{"compound": "MnP-type PdSn", "system": "-0.5% (010) biaxial strain", "method": "DFT-PBEsol", "density of electronic states g(E) within roughly 0.2 eV on either side of the Fermi level [states/eV per atom]": 0.238, "strain energy Es [meV atom⁻¹]": 0.188, "mean in-plane normal stress in the tension-positive convention [GPa]": -0.446}
{"compound": "wurtzite zinc sulfide", "space_group": "P63mc", "system": "[1-100] axis strained uniaxially by -3%", "method": "DFT (LDA)", "average volume per atom [Å³ per atom]": 18.4, "expt.": "unstrained ZnS (P63mc): volume 19.81 Å³/atom (diffraction)"}